Crystal, Space group, Case, expt., Method, Remark, Result
MgInBr2Cl, P4/mmm, "+3% uniaxial strain along [110], other dimensions held", -, revM11, "doubtful: the run may have ended in a false, metastable or unconverged electronic or spin state", calculated band-gap energy 8.26 eV
Mg3Hf2ZrIr3In3, Imm2, -, -, DFT (r2SCAN), -, formation enthalpy -0.54 eV/atom
KRb3Cl4F4, Amm2, -, -, DFT (r2SCAN), -, direction-averaged optical dielectric constant 2.516; mean long-wavelength refractive index 1.586
Ta2Cu, P21/m, -, -, PET-MAD-S 1.6 (machine-learned potential), without LO-TO splitting, highest Γ-point phonon frequency 216 cm⁻¹
Al4PAsSb2, Amm2, -, -, DFT (PBEsol), doubtful, total (electronic + ionic) dielectric constant 12.6
CsCuSe, Cmcm, -, -, DFT (r2SCAN), -, electron band mass 0.51 m0
CaAlGaPo4, I222, -, -, HISS, -, bulk modulus B 27 GPa
RbICl, Cm, -, -, DFT (PBEsol), -, theoretical density 3.180 g/cm^3; average nearest-neighbour interatomic distance 2.965 angstrom; lattice constant a 23.50 angstrom; unit-cell edge length b 4.692 angstrom; unit-cell edge length c 4.699 angstrom; angle between the a and c axes of the conventional cell 92.36 deg
Cs3RbAu4, Pm-3m, -, -, PET-MAD-S 1.6 (machine-learned potential), -, formation enthalpy -0.26 eV/atom
CaPdF6, Fm-3m, (111) in-plane biaxial strain of +3%, unstrained CaPdF6 (R-3): volume = 14.18 Å³/atom (diffraction), PET-OMat-S (machine-learned potential), -, cell volume per atom 18.6 A^3/atom
Mn6Zn2CN, Fm-3m, -, -, DFT (r2SCAN), -, spin polarisation in the vicinity of the Fermi level -22.72 %; highest zone-center phonon frequency of the computed cell 670.8 cm⁻¹; mixing energy relative to Mn3ZnC and Mn3ZnN in the Pm-3m structure -3.242 meV atom⁻¹
barium hexafluorotitanate (BaTiF6), Cmme, -, -, DFT (r2SCAN), doubtful, electron band mass 5.64 m0
PbSn2ZnSe2S2, Cm, -, -, hybrid DFT (HSE06), -, calculated band-gap energy 1.41 eV
Pd3Ni3GeSi2, P-6, -, -, SevenNet-0 (machine-learned potential), -, stiffness matrix element C44 48.26 GPa; Poisson's ratio from the Hill-averaged bulk and shear moduli 0.391; polycrystalline longitudinal sound velocity 5.140 km/s; polycrystalline shear wave velocity 2.177 km/s; ΘD (elastic) 311.1 K
ZrAgGa, P-6m2, -, -, DFT (r2SCAN), -, formation enthalpy -0.36 eV/atom
Cd2Zn3S3Se2, R3m, -, -, DFT (PBEsol), -, ΘD (elastic) 257.9 K
V4Mo3, R-3m, -, -, TM, -, calculated band-gap energy 0.00 eV
B19′ NiTi, -, [100]–[010] shear strain: +1.2%, -, DFT (PBEsol), doubtful: it relaxed to a cell whose proportions differ from the given one's by over 8%, wavenumber of the lowest-lying optical phonon at the Brillouin zone centre (negative if imaginary) 155.0 cm⁻¹
K3Sc3Se2STe3, Cm, under uniaxial strain of +1.6% in the [100] direction, -, DFT (r2SCAN), -, energy relative to the unstrained structure 1.423 meV atom⁻¹; uniaxial stress σ (positive in tension) 0.994 GPa
LuBiO4, C2/c, -, -, DD-r²SCANH, -, calculated minimum direct band gap 2.422 eV
In6Al2O, Fm-3m, -, -, vdW-DF-cx, doubtful: it includes the strain energy of another functional's geometry, formation enthalpy -0.06 eV/atom
LaFeIrSi2, I-4m2, -, -, PBEsol+SOC, -, electronic density of states near the Fermi level (within about 0.2 eV) 0.545 states/eV per atom
bromosilane (SiH3Br), Cmc21, at 4 gigapascals, -, TASK, -, calculated minimum direct band gap 6.319 eV
YGaF6, Fm-3m, -, -, DFT (PBEsol), -, formation enthalpy -3.39 eV/atom
OsSi4P4, P1, -, -, DFT (r2SCAN), -, formation enthalpy -0.38 eV/atom
LaPdZnPb2, I-4m2, -, -, DFT (PBEsol), -, wavenumber of the lowest-lying optical phonon at the Brillouin zone centre (negative if imaginary) -55.68 cm⁻¹
Sr2MnSnO6, I4/m, (001) in-plane biaxial strain of -2.4%, -, r²SCAN+rVV10, -, cell volume per atom 11.6 A^3/atom
Y2BiO2, I4/mmm, +1.2% biaxial strain in the (100) plane, -, DFT (r2SCAN), -, wavenumber of the lowest-lying optical phonon at the Brillouin zone centre (negative if imaginary) 54.19 cm⁻¹
SrLa2SnO6, R3, -, -, r²SCAN+D3(BJ), -, calculated minimum direct band gap 4.506 eV
KNaLi2Be4Sb2P2, Cm, -, -, PBE0, doubtful: it includes the strain energy of another functional's geometry, mixing energy relative to KNaLi2Be4P4 and KNaLi2Be4Sb4 in the C2/m structure 30.33 meV atom⁻¹
CuSiP2, I-42d, cell parameters taken from CuGeP2, -, PBEsol+SOC, -, electronic density of states near the Fermi level (within about 0.2 eV) 0.565 states/eV per atom
Zr2AuCu, Cmmm, -, -, DFT (PBEsol), -, cell volume per atom 17.9 A^3/atom